Simulation summary

| Formula | Space group | Case | Theory | Remark | Result | experiment |
|---|---|---|---|---|---|---|
| MnIr | P4/mmm | +2.4% shear strain between [110] and [001] | rVV10 | doubtful: the result may have an error that comes from the set-up or the analysis | largest spin moment on one atom 2.182 μB | - |
| Ca2AuO2I | R-3m | +1.5% biaxial strain in the (10-10) plane, other dimensions held | DFT (r2SCAN) | - | onset of strong absorption (10 per μm) 3.570 eV; reflectance at 589 nm 14.54 %; refractive index at 589 nm 2.232; extinction coefficient at 589 nm 0.000; refractive index at 193 nm 2.219; extinction coefficient at 193 nm 1.293 | - |
| Ir3Cr | Pm-3m | +1.5% uniaxial strain along [111], other dimensions held | r²SCAN+SOC | - | calculated band gap 0.00 eV | - |
| MoNiCuAl | P4mm | +1% biaxial strain in the (100) plane | DFT-PBEsol | - | lattice constant c 6.947 Å; density 7.988 g/cm³; mean distance to the nearest neighbour 2.526 Å; shortest distance from Al to its first shell of neighbours 2.458 Å; longest distance from Al to its first shell of neighbours 2.735 Å; strain normal to the (100) plane -0.935 % | - |
| Ga4BAs4Sb | R3m | - | BLYP | - | density of states within about 0.2 eV of the Fermi level 0.047 states/eV per atom | - |
| C2H7N3O2 | P-1 | +1.2% biaxial strain in the (010) plane | B3LYP | - | calculated smallest direct gap 5.574 eV | - |
| Sn5Ba | P6/mmm | - | mBEEF | doubtful | density of states within about 0.2 eV of the Fermi level 0.403 states/eV per atom | - |
| CuAuZr4 | I422 | - | DFT-PBEsol | - | volume 19.5 Å³ per atom | - |
| Cu8AuPd5 | Amm2 | at 10 GPa | optB88-vdW | - | calculated band gap 0.00 eV | - |
| Ag2CuF4 | Cmce | +1% biaxial strain in the (001) plane, other dimensions held | SevenNet-0 (machine-learned potential) | doubtful: it relaxed to a cell whose proportions differ from the given one's by over 8% | energy relative to the unstrained cell 0.909 meV/atom; mean in-plane stress, positive in tension 0.880 GPa | - |
| HfSSe | P63mc | - | r²SCAN+rVV10 | - | hole mass (harmonic mean over directions) 0.336 m_e; shear modulus (Hill average) 22.96 GPa; Young's modulus (Hill average) 56.95 GPa; elastic constant C11 138.2 GPa; elastic constant C12 28.28 GPa | - |
| CuNi4La2Si3 | P-4m2 | - | rSCAN | doubtful: it includes the strain energy of another functional's geometry | energy of formation -0.64 eV per atom | - |
| NaKRbAs | P63mc | - | DFT-PBEsol | - | bulk modulus 16 GPa | - |
| SbInO3 | Cm | - | DFT-PBEsol | doubtful: it relaxed to a cell whose proportions differ from the given one's by over 8% | bulk modulus 80 GPa | - |
| K3CsS2 | Fmmm | - | DFT (r2SCAN) | - | energy relative to the P-4m2 order -2.343 meV/atom | - |
| CuIn2SbSe2 | I-4m2 | - | PBEsol0 | - | calculated band gap 0.85 eV | - |
| UN2O4Br4 | P-1 | - | r²SCAN+D3(BJ) | - | lattice constant a 5.610 Å; lattice constant b 6.894 Å; lattice constant c 6.930 Å; density 4.316 g/cm³; mean distance to the nearest neighbour 1.888 Å; shortest distance from N to its first shell of neighbours 1.102 Å | - |
| C2HgN2Se2 | C2/m | - | r²SCAN+D3(BJ) | - | hole mass (harmonic mean over directions) 0.981 m_e | - |
| zinc-blende SrO | - | - | DFT (r2SCAN) | - | volume 21.9 Å³ per atom | SrO (Fm-3m): volume = 17.18 Å³/atom (diffraction) |
| Heusler InFeCo2 | - | - | MGGAC | - | density of states within about 0.2 eV of the Fermi level 0.785 states/eV per atom; mean Fermi velocity 3.331 10⁵ m/s; spin polarisation near the Fermi level -57.47 %; largest spin moment on one atom 3.071 μB | - |
| ZnHg5STe5 | P3m1 | - | PET-OMAD-S (machine-learned potential) | - | volume 31.9 Å³ per atom | - |
| BiTiPbNaO6 | F-43m | - | rMS-RPBEl | doubtful | hole mass (harmonic mean over directions) 1.675 m_e | - |
| RuZr2Ge2 | P4/mbm | - | BEEF-vdW | - | volume 17.8 Å³ per atom | - |
| CuMoHf6 | Pmmm | on the lattice of Ti6MoCu | hybrid DFT (HSE06) | - | calculated band gap 0.00 eV | - |
| Mg3YLu2Rh2Au | Amm2 | - | vdW-DF-C09 | doubtful: it includes the strain energy of another functional's geometry | energy of formation -0.63 eV per atom | - |
| CuNi6Rh | P4/mmm | - | optPBE-vdW | - | density of states within about 0.2 eV of the Fermi level 1.321 states/eV per atom; spin polarisation near the Fermi level -47.58 %; largest spin moment on one atom 0.703 μB | - |
| Sc4As2SbSe | P2/m | - | DFT-PBEsol | - | volume 20.9 Å³ per atom | - |
| C16H28CuN2O2 | C2/c | -1.5% biaxial strain in the (100) plane | r²SCAN+D4 | - | largest spin moment on one atom 0.614 μB | - |
| C8H10N14O4 | P-1 | -2% biaxial strain in the (001) plane | r²SCAN+D4 | - | calculated smallest direct gap 2.359 eV | - |
| Cu2Ni2TeO6 | C2/m | - | DFT (r2SCAN) | - | energy of formation -0.86 eV per atom | - |
| AlTi4CN2 | P-6m2 | - | DFT (r2SCAN) | - | lattice constant a 2.995 Å; lattice constant c 11.93 Å; density 4.632 g/cm³; mean distance to the nearest neighbour 2.199 Å | - |
| Ga4In2Te5Se | Cm | - | r²SCAN+D3(BJ) | - | energy of formation -0.45 eV per atom | - |